Computed values

Task: estimate the GGA-PBEsol result for WMoO6 (space group Imma) (at 4.5 GPa).
Answer: mean atomic volume 13.6 A^3/atom

Task: estimate the GGA-PBEsol result for FePt3 (space group No. 65) (+4.5% (001) biaxial strain).
Answer: mean atomic volume 15.2 A^3/atom
In experiments on unstrained FePt3 (Pm-3m), the volume is 14.42 Å³/atom (diffraction).

Q: What does GGA-PBE give for In2NAs (space group R3m)?
A: The mean atomic volume is 22.2 A^3/atom.

Task: estimate the LAK result for Ge2SiC (space group No. 156) (pressure: 16 GPa).
Answer: mean atomic volume 16.2 A^3/atom

Q: What does r2SCAN meta-GGA give for SrHF (space group F-43m)?
A: The mean atomic volume is 16.4 A^3/atom.

Q: What does r2SCAN+D3(BJ) give for ReNbS2Se2 (space group No. 187) (-3% (0001) biaxial strain)?
A: The mean atomic volume is 18.8 A^3/atom.

Q: What does GGA-PBEsol give for ordered LiTa0.5Nb0.5O3 (space group No. 146) (-1% strain applied along the [0001] axis)?
A: The mean atomic volume is 10.5 A^3/atom.

Q: What does r2SCAN meta-GGA give for lutetium oxysulfide (Lu2O2S) (space group No. 164)?
A: The mean atomic volume is 15.5 A^3/atom.

Task: estimate the PET-OMat-S (machine-learned potential) result for SrSnO3 (space group Imma) (-3% biaxial strain in the (001) plane).
Answer: mean atomic volume 13.2 A^3/atom
As measured, unstrained SrSnO3 (Pnma) has a volume of 13.07 Å³/atom (diffraction).

Task: estimate the MACE-MPA-0 (machine-learned potential) result for Mn5MgS3Se3 (space group No. 156).
Answer: mean atomic volume 24.8 A^3/atom

Q: What does GGA-PBE give for Ga2PbCeO6 (space group No. 155) (-0.75% strain applied along the [0001] axis)?
A: The mean atomic volume is 12.1 A^3/atom.

Task: estimate the GGA-PBEsol result for ordered PbHgS1.5Se0.5 (space group No. 156) (pressure: 1.5 GPa).
Answer: mean atomic volume 29.5 A^3/atom

Task: estimate the GGA-PBE result for SnTeO4 (space group Cmmm).
Answer: mean atomic volume 13.8 A^3/atom

Task: estimate the PET-OMat-S (machine-learned potential) result for ordered Sn0.25Si0.75C (space group No. 215) (pressure: 4 GPa).
Answer: mean atomic volume 11.5 A^3/atom

Q: What does GGA-PBEsol give for CuFeS2O8 (space group C2/m)?
A: The mean atomic volume is 11.5 A^3/atom.

Q: What does PET-OMat-S+D3(BJ) (machine-learned potential) give for chalcopyrite lithium indium telluride?
A: The mean atomic volume is 32.0 A^3/atom.

Task: estimate the MACE-MPA-0 (machine-learned potential) result for CoTiLa2O6 (space group No. 225) (pressure: 16 GPa).
Answer: mean atomic volume 11.4 A^3/atom

Task: estimate the GFN1-xTB (tight binding) result for AlB3N4 (space group No. 44) (pressure: 1.5 GPa) (remark: doubtful: it relaxed to a cell whose proportions differ from the given one's by over 8%).
Answer: mean atomic volume 10.6 A^3/atom

Q: What does revPBE give for Sr4As2O (space group I4/mmm) (+3% uniaxial strain along [110])?
A: The mean atomic volume is 29.3 A^3/atom.

Task: estimate the PET-OMAD-S (machine-learned potential) result for CuBa2Te3 (space group No. 174) (pressure: 8 GPa).
Answer: mean atomic volume 33.4 A^3/atom

Task: estimate the SevenNet-l3i5 (machine-learned potential) result for ordered Ge0.8Si0.2 (space group No. 74) (-2% (010) biaxial strain).
Answer: mean atomic volume 22.4 A^3/atom

Q: What does PBE+D3(BJ) give for germanium tetrafluoride (GeF4) (space group No. 139) (pressure: 2 GPa)?
A: The mean atomic volume is 11.7 A^3/atom.
Measurements on GeF4 (I-43m) at ambient pressure find a volume of 16.50 Å³/atom (diffraction).

Q: What does rev-vdW-DF2 give for Pb3GeS4 (space group No. 8) (pressure: 3 GPa)?
A: The mean atomic volume is 24.2 A^3/atom.

Q: What does SevenNet-l3i5 (machine-learned potential) give for Nb2CrN3 (space group Immm)?
A: The mean atomic volume is 10.3 A^3/atom.